At the r2SCAN+U level, BeCo2O4 [Fd-3m] shows a formation enthalpy of -1.73 eV atom⁻¹.
At the HISS level, Br3LiPb [R3c] shows a calculated bandgap energy E_g from HISS of 4.60 eV and a calculated difference between the lowest direct and fundamental band gaps (E_dir − E_g) in HISS of 0.17 eV.
At the HSE06 level, Be2Mg2N4Ti [R-3m] shows a calculated bandgap energy of 1.74 eV.
At the r2SCAN level, CuF6Pd2 [P42/mnm] (remark: the magnetic order is undecided) shows a net magnetization of 0.00 μ_B/atom.
At the r2SCAN+U+rVV10 level, Cl6FeK2Ni [P21/c] shows a formation enthalpy of -1.57 eV atom⁻¹.
At the r2SCAN level, SrYb [Fd-3m] shows a cell volume per atom of 44.6 A^3/atom.
According to PBE, Mg4PtAu [I4/mcm] has a density of 6.73 g/cc, an energy of cohesion of 2.97 eV atom⁻¹ and a density of states at the Fermi energy of 0.41 per eV per atom.
At the r2SCAN+rVV10 level, MoNbO6Sr2 [P21/c] shows a formation enthalpy of -2.98 eV atom⁻¹.
According to r2SCAN, FeLiMn2O4 [I-4] has a largest site-resolved magnetic moment of 3.83 Bohr magnetons, a saturation magnetisation μ_0M_s of 0.62 T and a magnetic energy difference ΔE = E_other − E_FM (lowest-energy other order) of -363 meV per magnetic atom.
According to HSE06, Be2P2Sr [P-3m1] has a calculated bandgap energy of 1.23 eV.
At the r2SCAN+U level, BaZnO2 [C2/c] (no spin) shows a density of 5.88 g/cc.
At the r2SCAN level, CsMn2Sb2 [Pmmn] shows a density of 5.01 g/cc, a signed distance to the hull of all other phases (positive above) of -3 meV/atom, an energy of cohesion of 2.86 eV atom⁻¹ and a density of states at the Fermi energy of 0.20 per eV per atom.
At the r2SCAN level, As4Co4Sc3 [Immm] shows a formation enthalpy of -0.80 eV atom⁻¹.
At the r2SCAN level, hexagonal Cu5Yb shows a formation enthalpy of -0.17 eV atom⁻¹.
At the r2SCAN level, FeS5Th2 [C2/c] shows a calculated bandgap energy of 0.94 eV.
According to r2SCAN, EuNi4Au [F-43m] has a formation enthalpy of -0.13 eV atom⁻¹.
According to r2SCAN, Al2SiO2N2 [P2/m] has a density of 2.97 g/cc, a signed distance to the hull of all other phases (positive above) of 104 meV/atom and an energy of cohesion of 6.08 eV atom⁻¹. Experiment gives Al2SiO2N2 (β, P63/m) a density of 3.045 g/cm³ (calculated from lattice parameters).
According to r2SCAN, BeRe2Si3 [P3112] has a formation enthalpy of -0.40 eV atom⁻¹.
At the HSE06 level, AsKLi6Se2 [P4/nmm] shows a calculated min. direct gap of 2.74 eV.
At the HSE06 level, BaCoO5Sm2 [Immm] shows a formation enthalpy of -2.91 eV atom⁻¹.
According to r2SCAN, Rb4Pb4Sn5 [I4mm] has a density of 5.28 g/cc, a signed distance to the hull of all other phases (positive above) of -4 meV/atom and an energy of cohesion of 2.62 eV atom⁻¹.
At the r2SCAN level, Mn2ScSi2 [I4/mmm] shows a calculated bandgap energy of 0.00 eV.
At the HSE06 level, KPSn [P63mc] shows a calculated bandgap energy of 1.51 eV.
At the r2SCAN level, europium orthosilicate (Eu2SiO4) [C2/m] shows a largest site-resolved magnetic moment of 6.71 Bohr magnetons, a saturation magnetisation μ_0M_s of 1.68 T and a magnetic energy difference ΔE = E_other − E_FM (lowest-energy other order) of 3 meV per magnetic atom. When Eu2SiO4 (P21/c) is measured, the ordered moment is 6.36 μB (for Eu, saturation magnetization per Eu ion). When Eu2SiO4 (orthorhombic, Pnma) is measured, the saturation moment per atom is 1.86 μB (single crystal, 0 K).
According to PBE, CsNiI3 [P63/mmc] has a cell volume per atom of 39.5 A^3/atom. When CsNiI3 (P63/mmc) is measured, the volume is 36.41 Å³/atom (100 K, diffraction).
According to PBE, KLiPt3 [P-6m2] has a density of 9.85 g/cc, a signed distance to the hull of all other phases (positive above) of 236 meV/atom, an energy of cohesion of 3.94 eV atom⁻¹ and a density of states at the Fermi energy of 0.89 per eV per atom.
According to PBEsol, LuHf2N2 [R-3m] has a density of 13.03 g/cc and a density of states at the Fermi energy of 0.58 per eV per atom.
According to r2SCAN, Hf3Pt [Pm-3n] has a formation enthalpy of -0.56 eV atom⁻¹.
At the HSE06 level, AlBaH5 [Pna21] shows a calculated bandgap energy of 3.65 eV.
According to r2SCAN+U, Fe3O6Ti [P1] has a largest site-resolved magnetic moment of 3.94 Bohr magnetons, a saturation magnetisation μ_0M_s of 0.68 T and a magnetic energy difference ΔE = E_other − E_FM (lowest-energy other order) of -78.1 meV per magnetic atom.
At the r2SCAN+D4 level, silver mercury iodide (Ag2HgI4) [P-42m] shows a net magnetization of 0.00 μ_B/atom.
According to PBEsol, Al2Mn8Si2V3W [P4/mmm] has a net magnetization of 0.30 μ_B/atom.